Calculated properties

DFT (PBE) gives the CuAl2-type AgIn2 (101) surface (film thickness 11.2 Å) a WF of 4.0 eV.
DFT (PBE) gives the TiHfCN (110) surface (P4/mmm, no. 123) (film thickness 4.5 Å) a WF of 2.7 eV.
DFT-LDA predicts that the WSiGe (010) surface (Cmmm, no. 65) (film thickness 8.0 Å) has a WF of 4.6 eV.
DFT (PBEsol) gives the (110) surface of rock-salt LuSe (Fm-3m) (5.9 Å film) a WF of 3.2 eV.
DFT (PBE) gives a (001)-oriented surface of TiN (titanium mononitride) (film thickness 4.2 Å) a WF of 2.6 eV. Experiment gives TiN (Fm-3m) a work function of 4.6 eV.
DFT-LDA gives a sheet of MoTe2 (P21/m) (3 layers) a WF of 4.7 eV. In experiments on MoTe2 (1T' (monoclinic), P21/m), the work function is 4.5 eV (film, UPS).
DFT (PBEsol) gives the Ru2Sb2TeS (001) surface (P21, no. 4) (film thickness 18.0 Å) a WF of 4.1 eV.
DFT (PBEsol) gives the trigonal tellurium (10-11) surface (P3121, no. 152) (film thickness 14.8 Å) a WF of 5.2 eV. In the lab, Te (P3121) shows a work function of 4.73 eV (approximate, photoelectric threshold).
DFT (PBE) predicts that the orthorhombic nickel monogermanide (100) surface (film thickness 10.5 Å) has a WF of 4.6 eV.
PBE+D3(BJ) predicts that a sheet of Pt4Se7Te (Cm) (2 layers) (remark: doubtful) has a WF of 4.9 eV.
DFT (PBEsol) predicts that the TaWGe2Si2 (010) surface (Amm2, no. 38) (film thickness 4.6 Å) has a WF of 4.5 eV.
DFT (PBE) gives the Ca3Cu2O4Cl2 (101) surface (I4/mmm, no. 139) (film thickness 7.6 Å) a WF of 5.3 eV.